First-principles data

formula  symmetry  theory  formation energy from the elements [eV/atom]  experiment
CO$_{3}$Rb$_{2}$  P2$_{1}$/c, No. 14  r²SCAN+D3  -1.92  formation enthalpy = -1128 kJ/mol (298 K)
GdCd4O(BO3)3  Cm  LAK  -2.29  -
Ge$_{3}$NiY  Cmmm, No. 65  r²SCAN+D4  -0.62  -
perite BiClO$_{2}$Pb  -  HSE06  -1.24  -
B$_{3}$Cd$_{4}$LuO$_{10}$  Cm, No. 8  rev-vdW-DF2  -2.13  -
Ti2Ag  I4/mmm  optB86b-vdW  -0.07  formation enthalpy = -6.901 kJ/mol, or -0.02384 eV/atom (powder, direct synthesis calorimetry)
AuCd-type MoPt  -  BEEF-vdW, with its ensemble's spread  -0.29  -
Ge$_{3}$Ta$_{5}$  I4/mcm, No. 140  vdW-DF2  -0.10  -